First-principles data

* MoWSSe3 [Pmn2_1, #31]: PBE+D3(BJ) lowest zone-centre optic mode frequency (negative when imaginary) 28.27 cm-1
* Mg2SiGeN4 [Pc, #7]: PET-MAD-S 1.6 (machine-learned potential) atomic volume 11 Å3/atom
* SnGe4STe4 [Cm, #8]: r2SCAN+rVV10 cell parameter a 7.193 angstrom, b lattice parameter 4.159 angstrom, length of lattice vector c 18.04 angstrom
* Si2CGe [Pmn2_1, #31], Al(Si) (3-fold site), with 12.5% aluminum: DFT-PBEsol density of states N(E) averaged over approximately E_F ± 0.4 eV 0.112 states/eV per atom
* Al5Ni [C2/m, #12]: MEAM (force field) atomic volume 15 Å3/atom
* Bi3Sb3SeS2Te6 [Cm, #8]: DFT (LDA) formation energy -0.3 eV/atom
* GaAlIn2As3Sb [Pm, #6]: DFT-r2SCAN frequency of the highest optical mode at Γ in the computed cell 337.5 cm-1, mixing energy relative to In2Ga2As3Sb and In2Al2As3Sb in the Amm2 structure 0.556 meV per atom
* AlAgCo [P3m1, #156], (11-20) slab, 4.2 Å thick: DFT-PBEsol density of states N(E) averaged over approximately E_F ± 0.2 eV 0.948 states/eV per atom, degree of spin polarisation around E_F -36.24 %, maximum local spin moment 1.687 Bohr magnetons
* Ga5P2As3 [Imm2, #44], (100) slab, 5.9 Å thick: DFT-r2SCAN ionisation energy 5.4 eV
* TaSTe [I-4m2, #119], (001) slab, 15.7 Å thick: DFT-PBEsol calculated band-gap energy 0.0 eV
* WMo3S3Se5 [P3m1], neutral S vacancy (site 3 of 3), 36-atom cell: PBE+D3(BJ) avg. 1NN radial relaxation around the defect (+ outward, − inward) 0.009 angstrom, maximum atomic displacement in the host lattice 0.091 angstrom
* HfSeTe [P3m1, #156], isolated sheet, number of layers: 1: PBE+D3(BJ) formation energy -1.0 eV/atom
* Ge5SiN8 [I-4, #82], Bi(Ge) (site 2 of 2), with 10% bismuth: DFT-PBE cell parameter a 6.920 angstrom, length of lattice vector c 6.988 angstrom, mean distance between the dopant and its 4 nearest neighbours 2.167 angstrom, per-atom volume change ΔV/V_0 4.846 %
* nickel hydride, (001)-oriented film, with a thickness of about 7 Å: DFT-PBE (remark: doubtful) density of states N(E) averaged over approximately E_F ± 0.2 eV 0.543 states/eV per atom
* B2 TiCo [Pm-3m], (110) surface, 4.2 Å film: DFT-r2SCAN (remark: doubtful) work function Φ 4.2 eV
* 1T-tin diselenide [P-3m1, #164], isolated sheet, 2-layer-thick film: HSE06@PBE calculated min. direct gap 1.652 eV [observed: bulk SnSe2 (P-3m1): smallest direct gap = 1.62 eV (optical measurement)]
* WNbC [P4/nmm, #129], Ta(Nb), substituted fraction x = 1/8: SCAN (remark: doubtful: it includes the strain energy of another functional's geometry) energy of substitution -0.1 eV
* fcc titanium, neutral Ti(i), 27-atom supercell, referenced to the pure elements: DFT-PBEsol formation energy 3.3 eV
* SiO2 [Pna21], (100) surface, 5.1 Å film: Vashishta (force field) (remark: doubtful: this method may have relaxed the cell to another structure than the given one) γ_surf 0.4 J m-2 [observed: SiO2 (phase not stated): mean surface energy = 0.307 J/m² (silica)]
* Ge2Sn3SiN8 [Pm, #6], In(Sn) (site 2 of 3), substituted fraction x = 1/6: HSEsol calculated widest gap in the density of states around E_F 1.442 eV, calculated energy gap between occupied and unoccupied states 0.000 eV, maximum local spin moment 0.237 Bohr magnetons
* Ga2InN3 [P3m1, #156], neutral Va(N) (site 2 of 6), 36-atom supercell, referenced to the pure elements: PET-OMat-S (machine-learned potential) formation energy 2.7 eV
* Li2NbBiO6 [R3], Zr substituting for Bi, 1 in 4: MACE-MPA-0 (machine-learned potential) energy of substitution -6.8 eV
* Ga9Ta2Zr [C2/m, #12], (100) slab, 20.7 Å thick: DFT (LDA) density of states N(E) averaged over approximately E_F ± 0.2 eV 0.345 states/eV per atom
* Ba-122 (Ba122), (101) slab, 7.6 Å thick: r2SCAN+rVV10 (remark: doubtful) work function Φ 3.2 eV [observed: BaFe2As2 (122-type iron arsenide, I4/mmm): work function = 1.8 eV ((001) face, photoemission spectroscopy)]